According to PBE, trigonal CN$_{3}$Nb$_{2}$Ta$_{2}$ (P3m1) (+1.5% biaxial strain in the (0001) plane) has a cell parameter a of 3.051 Å, a lattice parameter c of 11.01 Å, a density ρ of 11.26 g cm⁻³, an average nearest-neighbor distance of 2.214 Å, a shortest Ta–neighbor distance in the first coordination shell of 2.204 Å and a maximum distance from Ta to its first-shell neighbors of 2.273 Å.

At the PBE level, wurtzite AsB (+1% biaxial strain in the (0001) plane) shows a cell parameter a of 3.423 Å, a lattice parameter c of 5.601 Å, a density ρ of 5.009 g cm⁻³, an average nearest-neighbor distance of 2.096 Å, a shortest B–neighbor distance in the first coordination shell of 2.096 Å and a maximum distance from B to its first-shell neighbors of 2.102 Å. As measured, unstrained AsB (zincblende, F-43m) has a density of 5.22 g/cm³ (300 K).

According to PBEsol, ilmenite CdO$_{3}$Ti has a cell parameter a of 5.242 Å, a lattice parameter c of 14.85 Å, a density ρ of 5.873 g cm⁻³, an average nearest-neighbor distance of 1.950 Å and a smallest separation between any cadmium atom and another atom of 2.219 Å. Measurements on it find a = 5.26, c = 14.94 Å (E2_2 (ilmenite type)) and a density of 5.8 g/cm³ (ilmenite).

According to r²SCAN, monoclinic ordered Sn$_{0.5}$Ge$_{0.5}$C (Cm) (+0.5% biaxial strain in the (001) plane) has a cell parameter a of 5.911 Å, a b lattice parameter of 10.23 Å, a lattice parameter c of 5.554 Å, a density ρ of 6.388 g cm⁻³, an average nearest-neighbor distance of 2.034 Å and a shortest Ge–neighbor distance in the first coordination shell of 1.966 Å.

According to PBE, 4H-Ge (+0.75% biaxial strain in the (0001) plane) has a cell parameter a of 4.106 Å, a lattice parameter c of 13.30 Å, a density ρ of 4.970 g cm⁻³, an average nearest-neighbor distance of 2.500 Å, a shortest Ge–neighbor distance in the first coordination shell of 2.492 Å and a maximum distance from Ge to its first-shell neighbors of 2.518 Å. Measurements on unstrained Ge (4-layer polytype, P63/mmc) find a = 3.99, c = 13.107 Å (powder X-ray diffraction refinement). Measurements on unstrained Ge (diamond cubic, Fd-3m) find a density of 5.323 g/cm³ (293 K).

At the LDA level, monoclinic GeIrPdSi (Pm) shows a cell parameter a of 5.471 Å, a b lattice parameter of 3.525 Å, a lattice parameter c of 6.083 Å, a density ρ of 11.30 g cm⁻³, an average nearest-neighbor distance of 2.420 Å and a conventional unit cell angle β of 90.10 deg.

According to PBE, monoclinic I$_{2}$MgO$_{6}$ (P2$_{1}$) has a cell parameter a of 5.545 Å, a b lattice parameter of 5.423 Å, a lattice parameter c of 9.428 Å, a density ρ of 4.383 g cm⁻³, an average nearest-neighbor distance of 1.863 Å and a conventional unit cell angle β of 90.34 deg. Measurements on it find a = 10.952, b = 5.117, c = 10.959 Å (single crystal, single-crystal X-ray diffraction, on the paper's own axes).

According to PBEsol, rhombohedral CCaNSb (R3m) has a cell parameter a of 4.227 Å, a lattice parameter c of 17.50 Å, a density ρ of 3.456 g cm⁻³, an average nearest-neighbor distance of 1.742 Å, a shortest Ca–neighbor distance in the first coordination shell of 2.546 Å and a maximum distance from Ca to its first-shell neighbors of 2.546 Å.

At the PBE level, tetragonal Al$_{2}$Fe$_{4}$Ni$_{5}$Sc (P4/mmm) shows a cell parameter a of 3.586 Å and a lattice parameter c of 11.40 Å.

At the r²SCAN level, orthorhombic Au$_{2}$Cu$_{2}$In$_{3}$Sn (Pmm2) (-1% biaxial strain in the (010) plane) shows a cell parameter a of 3.673 Å, a b lattice parameter of 4.240 Å, a lattice parameter c of 10.04 Å, a density ρ of 10.46 g cm⁻³, an average nearest-neighbor distance of 2.690 Å and a shortest Cu–neighbor distance in the first coordination shell of 2.649 Å.

According to PBEsol, zinc-blende InP has a cell parameter a of 5.869 Å, a density ρ of 4.789 g cm⁻³, an average nearest-neighbor distance of 2.542 Å, a shortest In–neighbor distance in the first coordination shell of 2.542 Å and a maximum distance from In to its first-shell neighbors of 2.542 Å. Experimentally, it has a = 5.87 Å (300 K) and a density of 4.8 g/cm³ (zincblende).

According to PBEsol, cubic ordered Ge$_{0.5}$Si$_{0.5}$O$_{2}$ (F$\bar{4}$3m) (remark: doubtful) has a cell parameter a of 7.684 Å.

At the PBEsol level, trigonal Al$_{2}$CNTi$_{4}$ (P$\bar{3}$m1) shows a cell parameter a of 3.005 Å, a lattice parameter c of 13.55 Å, a density ρ of 4.251 g cm⁻³ and an average nearest-neighbor distance of 2.264 Å. As measured, Ti2AlC0.5N0.5 (alloy, 211 MAX phase, P63/mmc) has a density of 4.2 g/cm³.

At the PBE level, orthorhombic BaO$_{3}$Ti (C222$_{1}$) (+0.5% uniaxial strain along [001]) shows a cell parameter a of 5.849 Å, a b lattice parameter of 9.998 Å, a lattice parameter c of 14.21 Å, a density ρ of 5.591 g cm⁻³, an average nearest-neighbor distance of 2.085 Å and a shortest O–neighbor distance in the first coordination shell of 1.856 Å. As measured, unstrained BaO3Ti (phase not stated) has a density of 6.017 g/cm³ (annealed commercial powder, X-ray diffraction).

At the r²SCAN level, cubic AgCl$_{6}$Rb$_{2}$Sb (-1.2% biaxial strain in the (111) plane) shows a cell parameter a of 10.58 Å, a density ρ of 3.441 g cm⁻³, an average nearest-neighbor distance of 2.850 Å, a shortest Ag–neighbor distance in the first coordination shell of 2.657 Å, a maximum distance from Ag to its first-shell neighbors of 2.657 Å and a (111) out-of-plane strain of 1.495 %.

According to PBE, Li2Nd3Fe6 (Im-3m) has a cell parameter a of 9.109 Å.